1. Co3O4 in Cmmm: r²SCAN+U+rVV10 volume 9.7 Å3/atom; vs observed: Co3O4 (Fd-3m): volume 9.43 Å³/atom (301 K, diffraction)
2. VMoO5 in Ama2: DFT-r2SCAN volume 20.6 Å3/atom; vs observed: VMoO5 (P4/n): volume 13.30 Å³/atom (diffraction)
3. potassium lithium iron oxide (K2Li3FeO4) in P21/c, #14: DFT-r2SCAN volume 12.3 Å3/atom
4. MoTe4Br in P-1, #2: rev-vdW-DF2 volume 30.2 Å3/atom